DFT results

Formula & Space group & Theory & Result & expt. \\
\hline
orthorhombic CFLaN₂ & Cmcm, No. 63 & HSE & calculated E_g^dir 3.95 eV & - \\
monoclinic LuNa₃O₅Ti & C2, No. 5 & HSE06, of the electrons alone, at long wavelengths & optical anisotropy Δn 0.215; RI 1.850 & - \\
tetragonal CuLiMoO₄ & I-4, No. 82 & HSE & calculated band gap E_g 2.92 eV & - \\
olivine-type Mg₂Se₄Sn & - & HSE & calculated band gap E_g 2.37 eV & - \\
monoclinic B₂LuO₆Sc & P2₁/c, No. 14 & r²SCAN & conduction-band density of states effective mass 3.95 m₀; lightest principal electron mass 2.01 m₀; heaviest principal electron mass 5.34 m₀; energy of the next band above the CBM at the same k-point, relative to the CBM 0.00 eV; hole DOS mass 4.23 m₀; hole effective mass in the lightest direction 1.47 m₀ & - \\
MgNH & P4/nmm & r²SCAN & electron band mass 0.32 m₀ & - \\
B2 CaTe & - & r2SCAN+rVV10 & heat of formation -1.58 eV per atom & CaTe (Fm-3m): formation enthalpy -63 kcal/mol \\
monoclinic Hg₂MoO₄ & P2/c, No. 13 & r2SCAN+rVV10 & average volume per atom 18.6 A^3/atom & - \\
orthorhombic GeOSe₂Sr & P2₁2₁2₁, No. 19 & r²SCAN & average volume per atom 24.9 A^3/atom & - \\
rhombohedral Cl₃H₄N & R3m, No. 160 & r²SCAN & heat of formation -0.51 eV per atom & - \\
rhombohedral P₃Sn₄ & R-3m, No. 166 & r²SCAN & density ρ 5.78 g/cc; E_hull (compound itself excluded from the hull) 14 meV per atom; cohesive energy per atom 3.32 eV per atom; DOS(E_F) 0.24 per eV per atom & density 5.87 g/cm³ (As3Sn4 type, X-ray diffraction) \\
cubic Bi₂NaTl & Fm-3m, No. 225 & r2SCAN+rVV10, from the optical spectrum & plasma frequency of the conduction electrons 6.03 eV & - \\
orthorhombic Cl₃Li & Pnma, No. 62 & r²SCAN & density ρ 1.81 g/cc; E_hull (compound itself excluded from the hull) 63 meV per atom; cohesive energy per atom 2.39 eV per atom & - \\
L10 NiZn & - & BEEF-vdW & average volume per atom 12.3 A^3/atom & volume 12.19 Å³/atom (diffraction) \\
orthorhombic Al₅Mn₂Th & Immm, No. 71 & r²SCAN & calculated band gap E_g 0.00 eV & - \\
monoclinic F₆Pb₂Sn & P2/c, No. 13 & r2SCAN+rVV10 & low-frequency dielectric constant 27.5 & - \\
orthorhombic BiH₂NS & Immm, No. 71 & optB86b-vdW & density ρ 5.17 g/cc; E_hull (compound itself excluded from the hull) 128 meV per atom & - \\
HfTiO & P3m1 & GGA-PBEsol & bulk resistivity at room temperature 22.5 μΩ·cm & - \\
KPdTlAs2 & Cmcm & r²SCAN & electronic part of the relative permittivity (ε_el) 19.87 & - \\
orthorhombic BiBrSe & Pmn2₁, No. 31 & derived from G0W0@r2SCAN (with r2SCAN's spin-orbit coupling added) & calculated absolute difference between the G0W0+SOC band gap and 1.7 eV 0.09 eV & - \\
TiSe2 & R-3m & r²SCAN & calculated band gap E_g 0.00 eV & TiSe2 (P-3m1): band gap 0.07 eV \\
tetragonal LaPdSn₃ & I4mm, No. 107 & r2SCAN+rVV10 & heat of formation -0.68 eV per atom & - \\
CuZn2AlS4 & I-4 & r²SCAN & electron band mass 0.23 m₀ & - \\
monoclinic C₄CuN₃ & Cc, No. 9 & r²SCAN & heat of formation 0.42 eV per atom & - \\